Q: What does SevenNet-l3i5+D3(BJ) (machine-learned potential) give for tetragonal Ba2AlTaO6 (P4/mmm, #123)?
A: The c44 is 115.6 GPa, the Voigt-Reuss-Hill Poisson ratio ν_VRH is 0.234, the vL (polycrystal) is 6.308 km s⁻¹, the polycrystalline shear wave velocity is 3.717 km s⁻¹ and the θD^el is 521.1 K.

Q: What does r²SCAN+D3(BJ) give for Ga5PAs4 (R3m) (+2% biaxial strain in the (0001) plane, other dimensions held)?
A: The electron effective mass is 0.03 m_0.

Task: estimate the DFT (PBE) result for orthorhombic TiTaGeSi3 (C222, #21).
Answer: calculated bandgap 0.00 eV

Q: What does DFT (PBE) give for monoclinic Ge2ScSbTe5 (Cm, #8) (remark: doubtful: the gap is so narrow that the bands may be inverted)?
A: The direction-averaged hole mass mh (harmonic mean) is 0.220 m_0.

Q: What does DFT (PBEsol) give for trigonal InGa2N3 (P3m1, #156)?
A: The direction-averaged hole mass mh (harmonic mean) is 0.287 m_0.

Q: What does DFT (PBE) give for spinel Sn3N4 (Fd-3m) (at 6 GPa)?
A: The electron effective mass is 0.11 m_0.

Task: estimate the DFT (PBEsol) result for rhombohedral KYS2 (R-3m, #166) (uniaxial [11-20] strain of +1%) (remark: doubtful).
Answer: electron effective mass 0.55 m_0

Task: estimate the DFT (PBEsol) result for delta-MoN (P6_3mc, #186).
Answer: atomic volume 9.8 Å³ per atom
In experiments on MoN (P63mc), the volume is 10.01 Å³/atom (diffraction).

Q: What does PBE+D3(BJ) give for NaH4N3C3O4 (P-1) (+1% uniaxial strain along [001])?
A: The atomic volume is 9.9 Å³ per atom.
In experiments on unstrained NaH4N3C3O4 (P-1), the volume is 9.97 Å³/atom (296 K, diffraction).

Q: What does DFT (PBE) give for rhombohedral ordered GeSe0.5Te0.5 (R-3m, #166)?
A: The cell parameter a is 4.131 Å, the c is 20.18 Å, the density is 5.875 g/cc and the mean nearest-neighbour distance is 2.888 Å.

Q: What does PBE0 give for In2Al2AsPSb2 (Pmm2) (-1.5% uniaxial strain along [100])?
A: The calculated bandgap is 1.32 eV.

Q: What does WC give for rutile SnO2 (P42/mnm)?
A: The calculated lowest direct band-gap energy E_dir is 0.968 eV.
In experiments on SnO2 (P42/mnm), the band gap is 3.6 eV (300 K, optical).

Task: estimate the DFT (PBE) result for orthorhombic IrMoO4 (Cmmm, #65) (external pressure of 5 GPa) (remark: not the ground state).
Answer: cell parameter a 6.430 Å, b-axis lattice constant 6.494 Å, c 3.152 Å, density 8.886 g/cc, mean nearest-neighbour distance 1.975 Å and shortest O nearest-neighbour distance 1.952 Å

Q: What does DFT (PBEsol) give for tetragonal DyCo2Si2 (I4/mmm, #139)?
A: The magnetization M is 0.99 μB/atom.

Task: estimate the PET-OMat-S (machine-learned potential) result for rhombohedral Ga4Al3As7 (R3m, #160).
Answer: formation energy from the elements -0.40 eV/atom

Q: What does DFT (PBE) give for orthorhombic MgCo3Ni3Sn6 (Cmm2, #35)?
A: The magnetization M is 0.10 μB/atom.

Task: estimate the DFT (r2SCAN) result for InGaAlP3 (Cm) (remark: doubtful).
Answer: electron effective mass 0.36 m_0

Task: estimate the EAM (force field) result for B2 MgAg (Pm-3m) (-1.5% biaxial strain in the (001) plane).
Answer: strain energy -0.436 meV per atom and average in-plane normal stress (+ tensile, − compressive) 0.262 GPa

Q: What does GFN1-xTB (tight binding) give for hexagonal NbWMo2S8 (P-6m2, #187) (external pressure of 1 GPa)?
A: The density of electronic states g(E) within roughly 0.4 eV on either side of the Fermi level is 0.250 states/eV per atom.

Task: estimate the DFT (PBE) result for monoclinic LuScTa2O8 (P2, #3) (uniaxial [001] strain of +0.75%).
Answer: longest Lu–X distance (X = first-shell neighbor) 2.295 Å and mean transverse normal strain -0.232 %

Task: estimate the revTPSS result for Mo2GaC MAX phase (P63/mmc).
Answer: formation energy from the elements -0.21 eV/atom

Q: What does DFT (LDA) give for rhombohedral ordered In0.4Ga0.6Sb0.2As0.8 (R3m, #160)?
A: The atomic volume is 25.5 Å³ per atom.

Task: estimate the DFT (PBEsol) result for orthorhombic RuNbO4 (Cmmm, #65) (uniaxial [010] strain of -2.4%).
Answer: longest Ru–X distance (X = first-shell neighbor) 1.998 Å and mean transverse normal strain 0.424 %

Q: What does GLLB-SC give for monoclinic HfPtS4 (P2/m, #10) (ε_biax = -0.8% in the (001) plane) (remark: doubtful: the k-points may have missed a band edge, or a crossing of bands)?
A: The electron effective mass is 0.41 m_0.

Q: What does SevenNet-l3i5 (machine-learned potential) give for cubic CdAg2Ge (Fm-3m, #225)?
A: The lowest zone-center optical phonon frequency (negative if imaginary) is 74.90 cm⁻¹.

Task: estimate the MS2 result for rhombohedral InPO3 (R3m, #160).
Answer: calculated lowest direct band-gap energy E_dir 1.515 eV

Q: What does DFT (PBE) give for rhombohedral CdSnO3 (R32, #155) (ε_biax = +3% in the (11-20) plane)?
A: The atomic volume is 13.7 Å³ per atom.

Task: estimate the DFT (PBEsol) result for a sheet of TiVSnS6 (biaxial in-plane strain ε = +2%).
Answer: mean nearest-neighbour distance 2.396 Å, vertical distance between the top and bottom atoms 2.883 Å, shortest Ti nearest-neighbour distance 2.383 Å and longest Ti–X distance (X = first-shell neighbor) 2.484 Å

Task: estimate the HSE06@PBE result for 2H-MoTe2 (P6_3/mmc, #194) (uniaxial [1-100] strain of +3.6%).
Answer: calculated lowest direct band-gap energy E_dir 1.301 eV
When unstrained MoTe2 (P63/mmc) is measured, the smallest direct gap is 1.03 eV (room-temperature photoluminescence).

Q: What does PET-OMat-S (machine-learned potential) give for TaSiCSn (Pmm2)?
A: The atomic volume is 17.1 Å³ per atom.

Task: estimate the DFT (PBE) result for Ru3Rh (P-6m2) (-1.5% biaxial strain in the (0001) plane).
Answer: atomic volume 13.6 Å³ per atom

Task: estimate the rSCAN result for monoclinic ordered PdGe0.5Si0.5 (P2_1/m, #11).
Answer: density of electronic states g(E) within roughly 0.2 eV on either side of the Fermi level 0.278 states/eV per atom